Task: estimate the r2SCAN meta-GGA result for In5GaP2Sb4 in Cm.
Answer: ρ 5.369 g/cc, average distance from each atom to its closest neighbor 2.623 Å, a-axis lattice constant 19.25 Å, unit cell dimension b 4.431 Å, c-axis length 8.886 Å and β (conventional cell) 103.2 °

Q: What does r2SCAN meta-GGA give for LaRuSi in P4/nmm, #129?
A: The ρ is 6.872 g/cc, the average distance from each atom to its closest neighbor is 2.649 Å, the a-axis lattice constant is 4.248 Å, the c-axis length is 7.179 Å and the mean bond length between the Ru site and its 4 nearest neighbours is 2.426 Å.
Measurements on it find a = 4.211, c = 7.078 Å (diffraction).

Q: What does r2SCAN meta-GGA give for Ga2BiSbSe8 in Cmmm?
A: The ρ is 5.758 g/cc, the average distance from each atom to its closest neighbor is 2.618 Å, the a-axis lattice constant is 8.842 Å, the unit cell dimension b is 9.081 Å, the c-axis length is 7.915 Å and the mean bond length between the Se site and its 3 nearest neighbours is 2.673 Å.

Task: estimate the HSE06 hybrid DFT result for Zn₂TiPbO₆ in R3, #146.
Answer: ρ 7.168 g/cc, average distance from each atom to its closest neighbor 1.961 Å, a-axis lattice constant 5.251 Å, c-axis length 14.02 Å and mean bond length between the Pb site and its 6 nearest neighbours 2.167 Å